DFT results

1. monoclinic ordered CsAl0.5Ga0.5S2 (C2, #5), +1.2% biaxial strain in the (001) plane: HSE06@PBE calculated bandgap 4.26 eV
2. orthorhombic Ru3Ir (Imm2, #44), -0.8% biaxial strain in the (100) plane: r2SCAN+rVV10 calculated bandgap 0.00 eV
3. ordered Hf0.5Zr0.5SSe, two-dimensional (2D) nanosheet, +2% biaxial strain in its plane: HSE03 calculated bandgap 1.45 eV
4. orthorhombic B2NP (Amm2, #38): HSEsol calculated bandgap 1.78 eV
5. trigonal VSnS4 (P-3m1, #164): optB88-vdW calculated bandgap 0.00 eV
6. ordered SnS0.5Se0.5, two-dimensional (2D) nanosheet: WC calculated bandgap 0.95 eV
7. rhombohedral PbSnSe2 (R-3m, #166), on the lattice of PbSnS2: HSE06 (remark: doubtful: the gap is so narrow that the bands may be crossed or inverted) calculated bandgap 0.09 eV
8. tetragonal ZrSiS (P4/nmm, #129): HSE06 calculated bandgap 0.00 eV [measured: band gap = 0 eV (tetragonal layered, metallic, no gap)]
9. monoclinic ordered MoS1.25Se0.75 (Pm, #6), -1.6% biaxial strain in the (001) plane: PBEsol calculated bandgap 0.73 eV
10. CuBiTe2 (P-4m2): PBE calculated bandgap 0.00 eV
11. orthorhombic W2MoSe9 (Cmmm, #65): LDA calculated bandgap 0.00 eV
12. Ir4Mn3Al (Im-3m): PBE calculated bandgap 0.00 eV
13. orthorhombic LiC (Immm, #71): SCAN calculated bandgap 3.75 eV
14. tetragonal RuMoN2 (P4/mmm, #123): HSEsol calculated bandgap 0.00 eV
15. monoclinic ordered InP0.25As0.5Sb0.25 (Cm, #8): revPBE+D3(BJ) calculated bandgap 0.00 eV
16. trigonal Bi2Te (P-3m1, #164): HSE03 (remark: doubtful: the step to a band edge, which was taken from another method's bands, may not hold here) calculated bandgap 0.00 eV